{"formula": "orthorhombic LaFeO3", "sg": "Pnma", "expt.": "a = 3.931 Å (perovskite, pseudo-cubic cell parameter, on the paper's own axes)", "xc": "PBE+D3", "cell parameter a [angstrom]": 5.605, "b lattice parameter [angstrom]": 7.842, "cell length c [angstrom]": 5.529}
{"formula": "Sc2Co", "sg": "I4/mcm", "expt.": "a = 6.375, c = 5.616 Å (CuAl2 type)", "xc": "revPBE", "cell parameter a [angstrom]": 6.352, "cell length c [angstrom]": 5.676}
{"formula": "kagome-staircase Ni3V2O8", "expt.": "a = 5.906, b = 11.38, c = 8.24 Å (diffraction, on the paper's own axes)", "xc": "GGA-PBE", "cell parameter a [angstrom]": 5.922, "b lattice parameter [angstrom]": 11.477, "cell length c [angstrom]": 8.259}
{"formula": "intermetallic PtHg2", "sg": "P4/mmm", "expt.": "a = 4.687, c = 2.913 Å (diffraction)", "xc": "OFR2", "cell parameter a [angstrom]": 4.734, "cell length c [angstrom]": 2.933}